## Co2BaNaO4 (I-4)
r²SCAN+U results
largest atomic moment: 2.80 μB
magnetisation: 0.10 T
lead of parallel spins over the best other order: -71 meV per magnetic atom

## Cr2KOF5 (P4/mmm)
GGA-PBE results
largest atomic moment: 2.17 μB
magnetisation: 0.00 T
lead of parallel spins over the best other order: -154 meV per magnetic atom

## NiFe7N2 (C2/m)
r2SCAN meta-GGA results
largest atomic moment: 2.84 μB
magnetisation: 2.15 T
size of the spin polarisation at Fermi level: 78 %
lead of parallel spins over the best other order: 44 meV per magnetic atom

## Al3Co8Fe5 (Pm-3m)
r2SCAN meta-GGA results
largest atomic moment: 3.03 μB
magnetisation: 1.60 T
size of the spin polarisation at Fermi level: 100 %
lead of parallel spins over the best other order: 122 meV per magnetic atom

## MnO2 (Fd-3m)
r2SCAN meta-GGA results
largest atomic moment: 2.50 μB
magnetisation: 0.00 T
lead of parallel spins over the best other order: -8 meV per magnetic atom
observed: MnO2 (P42/mnm): ordered moment = 2.34 μB (for Mn)

## Nb3Se2I4 (Cc)
r²SCAN+rVV10 results
largest atomic moment: 0.48 μB
magnetisation: 0.00 T
lead of parallel spins over the best other order: -7.3 meV per magnetic atom

## CoAg2Te2 (Ibam)
r2SCAN meta-GGA results
largest atomic moment: 1.91 μB
magnetisation: 0.00 T
size of the spin polarisation at Fermi level: 0.0 %
lead of parallel spins over the best other order: -36 meV per magnetic atom

## Be3Fe (P4/mmm)
r2SCAN meta-GGA results
largest atomic moment: 1.62 μB
magnetisation: 0.11 T
size of the spin polarisation at Fermi level: 10 %
lead of parallel spins over the best other order: -57.2 meV per magnetic atom

## YbLaSb (I4/mmm)
r²SCAN+rVV10 results
largest atomic moment: 0.08 μB
magnetisation: 0.00 T
size of the spin polarisation at Fermi level: 0.0 %
lead of parallel spins over the best other order: -16 meV per magnetic atom

## TcNiO3 (P-1)
r²SCAN+U results
largest atomic moment: 1.64 μB
magnetisation: 0.00 T
lead of parallel spins over the best other order: -108 meV per magnetic atom

## NaMnP (P4/nmm)
r2SCAN meta-GGA results
largest atomic moment: 3.76 μB
magnetisation: 0.00 T
lead of parallel spins over the best other order: -717 meV per magnetic atom
observed: ordered moment = 3.63 μB (powder, for Mn, 15 K, neutron diffraction)

## ThMn2Si2 (I4/mmm)
r²SCAN+rVV10 results
largest atomic moment: 3.32 μB
magnetisation: 0.00 T
size of the spin polarisation at Fermi level: 0.0 %
lead of parallel spins over the best other order: -110 meV per magnetic atom
observed: ordered moment = 1.75 μB (tetragonal, for Mn)

## Cr2Ni2O7 (C2/m)
r²SCAN+U results
largest atomic moment: 1.68 μB
lead of parallel spins over the best other order: -33.4 meV per magnetic atom

## TiAg2LiCl6 (C2/m)
r²SCAN+U+rVV10 results
remark: the magnetic order is undecided
largest atomic moment: 0.84 μB
magnetisation: 0.05 T
lead of parallel spins over the best other order: 0.0 meV per magnetic atom

## HeCoF3 (Cmmm)
r²SCAN+U results
largest atomic moment: 3.13 μB
magnetisation: 0.00 T
lead of parallel spins over the best other order: -236 meV per magnetic atom

## HfGd2O4Te (P4/mmm)
GGA-PBE results
largest atomic moment: 6.76 μB
magnetisation: 0.00 T
lead of parallel spins over the best other order: -6 meV per magnetic atom